First-principles data

1. rock-salt scandium monosulfide [Fm3̄m]: r2SCAN+rVV10 mean density of states in a window of roughly ±0.2 eV centred on E_F 0.489 states/eV per atom, average electron speed at the Fermi level 7.839 10⁵ m/s
2. PbTe3S [Cm]: LDA (remark: doubtful) mean density of states in a window of roughly ±0.2 eV centred on E_F 0.272 states/eV per atom
3. TiZr₂HfN₄ [Imm2], (001) biaxial strain, ε = -0.75%: PBE mean density of states in a window of roughly ±0.2 eV centred on E_F 0.281 states/eV per atom, energy relative to the unstrained structure 2.356 meV/atom, average in-plane stress (tensile positive) -4.315 GPa
4. ReMoWS₆, freestanding sheet, uniaxially strained in-plane by +1.2%, normal to a shortest lattice vector: PBEsol mean density of states in a window of roughly ±0.2 eV centred on E_F 0.480 states/eV per atom, energy relative to the unstrained structure 1.053 meV/atom, uniaxial stress (tension positive) 1.139 N/m
5. Pd₄LaGd [F4̄3m]: LDA (remark: doubtful) mean density of states in a window of roughly ±0.2 eV centred on E_F 0.546 states/eV per atom, spin polarization near the Fermi level -41.37 %
6. Al₂Ni₃Ti₃ [Pm], (001) biaxial strain, ε = -1%: r2SCAN+rVV10 mean density of states in a window of roughly ±0.2 eV centred on E_F 0.800 states/eV per atom
7. GaPbCu₆ [Pmm2]: PBE mean density of states in a window of roughly ±0.2 eV centred on E_F 0.290 states/eV per atom
8. tetragonal tin monophosphide: PBE+D3(BJ) mean density of states in a window of roughly ±0.2 eV centred on E_F 0.256 states/eV per atom, average electron speed at the Fermi level 13.37 10⁵ m/s
9. tetrataenite (FeNi), [001] axis strained uniaxially by +1.5%: WC mean density of states in a window of roughly ±0.2 eV centred on E_F 0.658 states/eV per atom, average electron speed at the Fermi level 4.554 10⁵ m/s, spin polarization near the Fermi level -37.21 %, maximum spin magnetic moment on a single atom 2.605 Bohr magnetons; vs measured: unstrained FeNi (alloy, Fm-3m): ordered moment = 2.6 μB (for Fe, neutron diffuse scattering)
10. yttrium monochloride (YCl), freestanding sheet, both in-plane lattice constants changed by +2.4%: rSCAN mean density of states in a window of roughly ±0.2 eV centred on E_F 1.784 states/eV per atom, energy relative to the unstrained structure 5.251 meV/atom, average in-plane stress (tensile positive) 1.411 N/m
11. WMoN2 [P-3m1]: LDA mean density of states in a window of roughly ±0.2 eV centred on E_F 0.455 states/eV per atom, average electron speed at the Fermi level 7.208 10⁵ m/s
12. Sn₂AuCu₃Ag₂ [Pm], (001) biaxial strain, ε = +1%: r2SCAN mean density of states in a window of roughly ±0.2 eV centred on E_F 0.253 states/eV per atom